When BaFeO3 (cubic perovskite, Pm-3m) at ambient pressure is measured, the saturation moment per atom is 0.7 μB (powder, in a saturating field, magnetisation). rSCAN predicts that cubic BaFeO₃ (space group Pm3̄m) (at 6 GPa) has a net spin moment of 0.8 μB per atom.
r2SCAN meta-GGA predicts that Fe8Ga2AlZn (space group P-1) has a net spin moment of 1.6 μB per atom.
TM predicts that Mn₃Si (space group Pm3̄n) has a net spin moment of 0.5 μB per atom.
HSE06 hybrid DFT gives A-Gd₂O₃ a net spin moment of 2.8 μB per atom.
r2SCAN meta-GGA predicts that Bi₂RuAlO₆ (space group R3̄) has a net spin moment of 0.1 μB per atom.
When unstrained CuSeO3 (Pnma) is measured, the saturation moment per atom is 0.16 μB (powder, SQUID magnetometry in 1 T). HISS predicts that CuSeO₃ (space group P2₁/m) (on the lattice of AgSeO3) has a net spin moment of 0.2 μB per atom.
r²SCAN+rVV10 gives Ni₃IrCo₄ (space group C222) a net spin moment of 1.3 μB per atom.
HSE06 hybrid DFT gives CuSnO₂ (space group P6₃/mmc) a net spin moment of 0.4 μB per atom.